Calculated properties

Task: estimate the PBEsol result for rhombohedral sodium hexafluoroarsenate (remark: doubtful).
Answer: cell length a 5.276 angstrom
In experiments on it, a = 5.336, c = 13.979 Å (powder XRD).

Task: estimate the LDA result for Co4InTl (P-6m2, hexagonal) (under 6 GPa).
Answer: cell length a 4.231 angstrom, c lattice constant 4.979 angstrom, D_calc 11.94 g/cm³, average nearest-neighbor distance ⟨dNN⟩ 2.441 angstrom, minimum distance from Co to its nearest neighbors 2.436 angstrom and longest Co bond length in the first coordination shell 2.754 angstrom

Q: What does PBE give for NbVZn6 (P4/mmm, tetragonal) (+1.5% equibiaxial strain in (001))?
A: The cell length a is 3.942 angstrom, the c lattice constant is 7.619 angstrom, the D_calc is 7.519 g/cm³, the average nearest-neighbor distance ⟨dNN⟩ is 2.721 angstrom, the minimum distance from V to its nearest neighbors is 2.701 angstrom and the longest V bond length in the first coordination shell is 2.787 angstrom.

Q: What does r²SCAN give for Ba2O9SrTi3 (Cmmm, orthorhombic) (+1.6% uniaxial deformation along [100])?
A: The cell length a is 5.708 angstrom, the b is 16.79 angstrom, the c lattice constant is 3.951 angstrom, the D_calc is 5.698 g/cm³, the average nearest-neighbor distance ⟨dNN⟩ is 2.145 angstrom and the minimum distance from O to its nearest neighbors is 1.975 angstrom.